Computed values

formula & space group & case & theory & remark & result & measured \\
\hline
hexagonal sodium chloride NaCl & No. 194 & - & LDA & - & computed bandgap 4.4 eV & NaCl (Fm-3m): band gap = 8.6 eV (298 K) \\
cubic intermetallic Ni$_7$Pd & No. 225 & - & MACE-MPA-0 (machine-learned potential) & - & lowest zone-centre optic mode frequency (negative when imaginary) 114.9 cm-1 & - \\
rhombohedral LaAlO$_3$ & - & -2% (0001) biaxial strain & PET-MAD-S 1.6 (machine-learned potential) & doubtful & strain energy E$_s$ 12.32 meV/atom; average in-plane stress (tensile positive) -9.497 GPa & - \\
cubic mercury arsenide Hg$_3$As$_2$ & No. 224 & - & PBE & - & E$_f$ 0.3 eV/atom & - \\
rhombohedral GeSi$_3$C & No. 160 & +1.2% (0001) biaxial strain & rev-vdW-DF2 & - & volume 17 Å³ per atom & - \\
rhombohedral Sb$_2$Te$_3$ & No. 166 & pressurized to 2 GPa & PBE+D3(BJ) & - & lowest zone-centre optic mode frequency (negative when imaginary) 57.19 cm-1 & - \\
monoclinic HfZrTi$_2$Ge$_4$Si$_4$ & No. 5 & +2.4% uniaxial deformation along [100] & CHGNet 0.3.0 (machine-learned potential) & - & strain energy E$_s$ 2.576 meV/atom; σ (uniaxial, tension positive) 2.004 GPa & - \\
monoclinic nickel silver tin antimonide NiAg$_{11}$Sn$_3$Sb & No. 6 & - & r2SCAN & - & smallest first-neighbour distance of antimony 2.648 Å; maximum first-shell Sb–neighbour separation r$_{max}$ 3.240 Å & - \\
rhombohedral InAlPSb & No. 160 & +2.4% (0001) biaxial strain & PBEsol & - & cell parameter a 4.315 Å; lattice parameter c 20.80 Å; D$_{calc}$ 4.376 g/cc; mean distance to the closest neighbouring atom 2.580 Å; smallest first-neighbour distance of indium 2.552 Å; maximum first-shell In–neighbour separation r$_{max}$ 2.739 Å & - \\
monoclinic sodium iron oxide Na$_4$FeO$_3$ & No. 9 & without spin polarization & r2SCAN & - & E − E$_{FM}$ (reference started ferromagnetic) 2403 meV per Fe atom & - \\
monoclinic Sb$_4$Se$_3$Te$_3$ & No. 8 & - & PBE+D3(BJ) & - & cell parameter a 14.76 Å; lattice parameter b 4.107 Å; lattice parameter c 9.453 Å; D$_{calc}$ 6.440 g/cc; mean distance to the closest neighbouring atom 2.782 Å; conventional-cell β 95.10 degrees & - \\
tetragonal SiO$_2$ & No. 82 & - & rSCAN & - & computed lowest direct band-gap energy E$_{dir}$ 6.251 eV & SiO2 (P42/mnm): optical gap = 8.75 eV (single crystal, 290 K, optical absorption threshold) \\